Crystal; Space group; System; experiment; Theory; Remark; Result
InNi2Ga; P4/mmm; -; -; vdW-DF2; -; frequency of the lowest Γ-point optical mode (negative values denote imaginary frequencies) 71.35 1/cm
InGeTe; R-3m; -; -; HISS+SOC; doubtful: so small a gap may close between the k-points; calculated energy gap 0.02 eV
L10 ZnPt; P4/mmm; -; -; r²SCAN; -; frequency of the lowest Γ-point optical mode (negative values denote imaginary frequencies) 151.8 1/cm
rock-salt BaO; Fm-3m; -; shear modulus = 36.7 GPa (rock salt, 280 K, adiabatic, Hill average of single-crystal constants, ultrasonic pulse), C11 = 125.7 GPa (single crystal, 293 K, ultrasonic), C12 = 49 GPa, C44 = 34 GPa (single crystal, single-crystal ultrasonics); PBEsol; -; "shear modulus (VRH average) 37.74 GPa; Hill-averaged Young's modulus 97.56 GPa; stiffness matrix element C11 136.6 GPa; stiffness matrix element C12 49.22 GPa; stiffness matrix element C44 34.21 GPa; highest Γ-point phonon frequency of the simulation cell 168.2 1/cm"
SnSe2; Pbcn; -; -; PBEsol; -; frequency of the lowest Γ-point optical mode (negative values denote imaginary frequencies) -31.94 1/cm
AgTl2AsS2; I-4m2; at 1 GPa; -; B1WC; doubtful: the k-mesh, or the interpolation on it, may be too coarse; calculated minimum direct band gap 0.275 eV
Ba4SeS2Te; Pmmm; uniaxial strain ∥ [001]: +1%; -; PBEsol; -; static k value 18.8
Ag2CdGeS4; I-4; -; -; PBEsol; without LO-TO splitting; highest-frequency Γ mode without LO–TO splitting 357 1/cm